First-principles data

Calculations on monoclinic InAu$_{2}$Bi (Pm) with MACE-MPA-0 (machine-learned potential) (remark: doubtful: it relaxed to a cell whose proportions differ from the given one's by over 8%) yield a cell volume per atom of 23.6 A^3/atom. Calculations on rhombohedral ordered In$_{0.4}$Ga$_{0.6}$As$_{0.8}$Sb$_{0.2}$ (R3m) with PBE0 yield a cell volume per atom of 26.2 A^3/atom. Calculations on B-type Sc$_{2}$O$_{3}$ with rigid-ion Morse (force field) yield a cell volume per atom of 11.6 A^3/atom. As measured, Sc2O3 (Ia-3) has a volume of 11.89 Å³/atom (296 K, diffraction). With GGA-PBEsol, we obtain for monoclinic BePbSn$_{2}$Te$_{4}$ (P2/m) a cell volume per atom of 28.6 A^3/atom. With r²SCAN, we obtain for GdRh2In (I4/mmm) a cell volume per atom of 18.3 A^3/atom. Calculations on trigonal Hf$_{3}$VP$_{4}$ (P3m1) with TM yield a cell volume per atom of 16.6 A^3/atom. Calculations on cubic Mo$_{3}$Cr (Pm$\bar{3}$n) with GGA-PBEsol yield a cell volume per atom of 14.5 A^3/atom. With r²SCAN+D3(BJ), we obtain for trigonal ordered W$_{0.5}$Mo$_{0.5}$S$_{1.5}$Se$_{0.5}$ (P3m1) a cell volume per atom of 18.5 A^3/atom. With r²SCAN+D3(BJ)-ATM, we obtain for tetragonal ordered In$_{0.5}$Ga$_{0.5}$As$_{0.5}$P$_{0.5}$ (P$\bar{4}$m2) (+1.5% uniaxial strain along [001]) a cell volume per atom of 24.0 A^3/atom. With vdW-DF-cx, we obtain for cubic Mo (Im$\bar{3}$m) (+0.8% biaxial strain in the (110) plane) a cell volume per atom of 15.6 A^3/atom. When unstrained Mo (Im-3m) is measured, the volume is 15.59 Å³/atom (diffraction). With PET-OMat-S (machine-learned potential), we obtain for PrAuSn (P63mc) a cell volume per atom of 25.8 A^3/atom. With GGA-PBEsol, we obtain for tetragonal Ti$_{2}$Ru$_{3}$IrAl$_{2}$ (P4/mmm) a cell volume per atom of 13.7 A^3/atom.